Simulation summary

Sr2Ti2SnO8 (space group C2/m) / GGA-PBEsol / volume 14 Å³/atom
KAlSiO4 (space group I-4) / r²SCAN / volume 15 Å³/atom; vs experiment: KAlSiO4 (P63): volume = 14.35 Å³/atom (diffraction)
Sc2ZrN3 (space group Immm), -0.5% uniaxial strain along [010] / SevenNet-l3i5 (machine-learned potential) / volume 12 Å³/atom
Ga3Al2BP6 (space group P3m1) / PET-OMat-S (machine-learned potential) / volume 19 Å³/atom
WPt (space group Pmma) / vdW-DF2 / volume 17 Å³/atom
AgScTe2 (space group P-4m2) / GGA-PBEsol / volume 33 Å³/atom
ZrHfNbN3 (space group P3m1), -2.25% biaxial strain in the (0001) plane / HSE / volume 11 Å³/atom
Al3As2P (space group P3m1) / r²SCAN / volume 22 Å³/atom
SrLiAs (space group P63/mmc) / PBEsol+D3(BJ) / volume 22 Å³/atom; vs experiment: SrLiAs (Pnma): volume = 23.13 Å³/atom (295 K, diffraction)
TlBiS2 (space group R-3m) / DFT-LDA / volume 25 Å³/atom; vs experiment: volume = 26.59 Å³/atom (295 K, diffraction)
AlPbO3 (space group P-31m) / PBE0-1/3+SOC / volume 14 Å³/atom
Eu2O2Se (space group P-3m1) / SevenNet-l3i5 (machine-learned potential) / volume 19 Å³/atom
LiSnNO (space group R3m) / r²SCAN / volume 13 Å³/atom
Hf2RuSi2 (space group Immm) / GGA-PBEsol / volume 16 Å³/atom
Ti3Mn (space group Immm) / r²SCAN / volume 15 Å³/atom
TaZnAl2 (space group P4/mmm) / PET-OMAD-S (machine-learned potential) / volume 15 Å³/atom
Ga3AlN4 (space group Amm2), -1.5% uniaxial strain along [001] / r²SCAN / volume 11 Å³/atom
BeZnGe2Sb4 (space group I-4) / GGA-PBEsol / volume 26 Å³/atom
Pb2SiGe3 (space group Cm) / r²SCAN / volume 28 Å³/atom
InGa3N4 (space group R3m) / DFT-LDA / volume 12 Å³/atom
Cu2InAlSe3S (space group P1) / r²SCAN+D3(BJ)-ATM / volume 22 Å³/atom
TaSbO5 (space group P4/n) / r²SCAN+D3(BJ)-ATM / volume 13 Å³/atom
Ta2Nb3W (space group Cm) / r²SCAN / volume 18 Å³/atom
AlHfZn (space group I4mm) / r²SCAN+rVV10 / volume 17 Å³/atom